DFT results

Calculations on Sc$_3$In$_2$N$_5$ (R$\bar{3}$m, no. 166) (-2.4% biaxial strain parallel to (0001)) with PBEsol yield a relative change in the (0001) interplanar spacing of 1.337 %.
Calculations on MnCo2Ge (Fm-3m) with revPBE yield a density of states within about 0.2 eV of the Fermi energy of 0.312 states/eV per atom, an average Fermi velocity of 5.178 10⁵ m/s, a spin polarization near E$_F$ of 98.42 % and a max. atomic spin moment m$_s$ of 2.966 Bohr magnetons. In the lab, it shows an ordered moment of 3.25 μB (for Mn, XMCD).
With PBE, we obtain for KMgP (P4/nmm, no. 129) (-4.5% biaxial strain parallel to (110)) a minimum optical phonon frequency ω$_{min}$ at the Γ point (imaginary modes negative) of 98.44 cm^-1, an average high-frequency dielectric constant of 5.986 and a n$_∞$ (orientational average) of 2.447.
Calculations on Ge$_3$Si$_3$N$_8$ (P$\bar{6}$, no. 174) (+0.8% biaxial strain parallel to (0001)) with PBEsol yield an effective mass of electrons of 0.36 m_0.
Calculations on In$_2$Ga$_3$AlN$_6$ (Cm, no. 8) (+0.75% biaxial strain parallel to (100)) with GFN1-xTB (tight binding) yield an average volume per atom of 14.3 Å3/atom.
Calculations on Si$_3$Ge$_2$Sn (Imm2, no. 44) (+1% (001) biaxial strain, out-of-plane dimension fixed) with HSE06@PBE yield a calculated band-gap energy of 0.76 eV.
Calculations on Ta$_2$GeTe (Imm2, no. 44) (+1.5% biaxial strain parallel to (010)) with CHGNet 0.3.0 (machine-learned potential) (remark: doubtful: it relaxed to a cell whose proportions differ from the given one's by over 8%) yield an average volume per atom of 20.8 Å3/atom.
Calculations on RbFeV2O7 (P2/c) with r2SCAN yield a net magnetization of 0.00 Bohr magnetons per atom.
Calculations on Nb$_2$CN (Pmm2, no. 25) (+2% biaxial strain parallel to (100)) with r2SCAN yield an average volume per atom of 11.6 Å3/atom.
With rVV10, we obtain for Sb2Se2Te (R-3m) an E$_f$ of -0.18 eV atom⁻¹.
Calculations on GeSiS$_2$Se$_2$ (P1, no. 1) (P1 configuration, 67% heteroatomic pairs) with LDA yield an average volume per atom of 23.1 Å3/atom.
Calculations on PbSiBi2 (R3m) with PBE yield an average volume per atom of 37.7 Å3/atom.
Calculations on Ga$_6$Sb$_5$As (P3m1, no. 156) with PBEsol yield a mass density of 5.523 g/cm3, an average distance from each atom to its closest neighbor of 2.596 Å, a cell parameter a of 4.278 Å, a unit-cell edge length c of 20.91 Å and an average Sb-site bond length (4 nearest neighbors) of 2.634 Å.
With PBE, we obtain for TaNbW$_2$ (P2/m, no. 10) a cell parameter a of 2.803 Å, a b-axis length of 4.570 Å, a unit-cell edge length c of 5.381 Å, a mass density of 15.69 g/cm3 and an average distance from each atom to its closest neighbor of 2.799 Å.
Calculations on In$_3$As$_2$Sb (I$\bar{4}$m2, no. 119) with SevenNet-l3i5 (machine-learned potential) yield an E$_f$ of -0.19 eV atom⁻¹.
With r²SCAN+D3(BJ), we obtain for CuGaW$_2$O$_8$ (P2, no. 3) a calculated band-gap energy of 0.70 eV.